DFT results

r²SCAN predicts that K2PdF4 (C2/m) (remark: without LO-TO splitting) has a highest optical phonon frequency at Γ of 511 cm⁻¹.
r²SCAN predicts that BGa3N4 (Cm) (remark: has imaginary modes; without LO-TO splitting) has a highest optical phonon frequency at Γ of 825 cm⁻¹.
r²SCAN+rVV10 gives NSSb (P21/c) (remark: has imaginary modes; without LO-TO splitting) a highest optical phonon frequency at Γ of 2397 cm⁻¹.
When Al2MgO4 (cubic spinel, Fd-3m) is measured, the highest zone-centre phonon is 768 cm⁻¹ (single crystal, confocal Raman). r²SCAN predicts that Al2MgO4 (P3m1) (remark: without LO-TO splitting) has a highest optical phonon frequency at Γ of 841 cm⁻¹.
r²SCAN predicts that LiBF4 (P3121) (remark: without LO-TO splitting) has a highest optical phonon frequency at Γ of 1144 cm⁻¹.
r²SCAN predicts that CoP2 (P21/c) (remark: without LO-TO splitting) has a highest optical phonon frequency at Γ of 496 cm⁻¹.
PBEsol+U gives SrV4O9 (P4/n) (remark: without LO-TO splitting) a highest optical phonon frequency at Γ of 1020 cm⁻¹.
r²SCAN+rVV10 predicts that MnSn2Te4 (C2/m) (remark: without LO-TO splitting) has a highest optical phonon frequency at Γ of 188 cm⁻¹.
r²SCAN predicts that Ga5O14Y3Zr (P321) (remark: has imaginary modes; without LO-TO splitting) has a highest optical phonon frequency at Γ of 753 cm⁻¹.
r²SCAN+rVV10 gives P2Sr4Te (Fd-3m) (remark: without LO-TO splitting) a highest optical phonon frequency at Γ of 278 cm⁻¹.
r²SCAN gives AgAlGeS4 (I-4) (remark: without LO-TO splitting) a highest optical phonon frequency at Γ of 431 cm⁻¹.
r²SCAN+rVV10 gives Se4Sn3 (C2/m) (remark: has imaginary modes; without LO-TO splitting) a highest optical phonon frequency at Γ of 192 cm⁻¹.